Lattice constant c, by material and method

AgBiO3 (R-3): measured: 16.118 Å (neutron powder diffraction) | calculated: GGA-PBE 15.96 Å; r²SCAN 15.79 Å; GGA-PBEsol 15.35 Å
BaTaS3 (P63/mmc): measured: 5.776 Å (2H-BaNiO3 type) | calculated: GGA-PBEsol 5.638 Å; r²SCAN 5.7 Å; GGA-PBE 5.733 Å
Nb3Te4 (P63/m): measured: 3.647 Å | calculated: r²SCAN 3.665 Å; GGA-PBEsol 3.606 Å; GGA-PBE 3.636 Å
BaReH9 (P63/mmc): measured: 9.323 Å (powder, X-ray diffraction); 9.322 Å (powder, synchrotron X-ray diffraction) | calculated: GGA-PBE 9.688 Å
tetragonal CsO2: measured: 7.35 Å (293 K, diffraction) | calculated: DFT-LDA 6.989 Å; GGA-PBEsol 7.143 Å; GGA-PBE 7.35 Å; vdW-DF-cx 7.252 Å; rVV10 7.225 Å
Li3PrBi2 (P-3m1): measured: 7.435 Å (single crystal, 200 K, single-crystal X-ray diffraction) | calculated: GGA-PBEsol 7.388 Å
AlB2-type TiB2: measured: 3.213 Å (hexagonal); 3.22 Å (hexagonal); 3.21 Å (AlB2 type) | calculated: GGA-PBE 3.224 Å; GGA-PBEsol 3.185 Å; r²SCAN 3.223 Å; DFT-LDA 3.159 Å; PBE0 3.2 Å
glaserite-type K3ScV2O8: measured: 7.475 Å (293 K, diffraction) | calculated: PBE+U 7.587 Å; HSE 7.493 Å; r²SCAN 7.422 Å; GGA-PBE 7.577 Å